Computed values

PBEsol gives Mn3B4 (space group Immm) an atomic volume of 7.7 Å^3/atom. In experiments on it, the volume is 8.24 Å³/atom (diffraction).

PET-OMAD-S (machine-learned potential) predicts that RbCsY2Se4 (space group P-6m2) has an atomic volume of 30.3 Å^3/atom.

r2SCAN+rVV10 gives wolframite-type nickel tungstate (remark: not the ground state) an atomic volume of 10.5 Å^3/atom. As measured, it has a volume of 10.65 Å³/atom (diffraction).

r²SCAN predicts that Cd4SnGeO8 (space group C2/m) (+1% biaxial strain in the (010) plane) has an atomic volume of 13.4 Å^3/atom.

r²SCAN gives InAlSb2 (space group R3m) an atomic volume of 32.2 Å^3/atom.

PET-OMat-S (machine-learned potential) predicts that Fe3IrN (space group Pm-3m) has an atomic volume of 11.4 Å^3/atom.

PBEsol gives Ba2Ag (space group I4/mmm) an atomic volume of 40.2 Å^3/atom.

HSE06 predicts that ZrNb3C2P2 (space group P3m1) has an atomic volume of 13.9 Å^3/atom.

HSE06 gives Zr2Ti3WC6 (space group P4/mmm) an atomic volume of 11.0 Å^3/atom.

rev-vdW-DF2 gives Pt2S2SeTe (space group P3m1) an atomic volume of 21.3 Å^3/atom.

LDA gives SrPdO3 (space group Cmcm) an atomic volume of 11.7 Å^3/atom.

PET-OMat-S+D3(BJ) (machine-learned potential) gives Sn2SiS2Se4 (space group P3m1) (1 GPa) an atomic volume of 22.4 Å^3/atom.